C3H5N4NaO6 (P21/c): theory against experiment

Volume
- calculated, r2SCAN+rVV10: 9.72 Å³/atom
- expt.: 10.30 Å³/atom (150 K, diffraction)